How well do first-principles methods describe alpha-NaFeO2-type SrHfN2?

Lattice constant a
- calculated, DFT (LDA): 3.292 Å
- calculated, DFT-r2SCAN: 3.336 Å
- calculated, DFT-PBEsol: 3.317 Å
- measured: 3.345 Å (powder X-ray diffraction)

Lattice constant c
- calculated, DFT (LDA): 17.47 Å
- calculated, DFT-r2SCAN: 17.71 Å
- calculated, DFT-PBEsol: 17.59 Å
- measured: 17.678 Å (powder X-ray diffraction)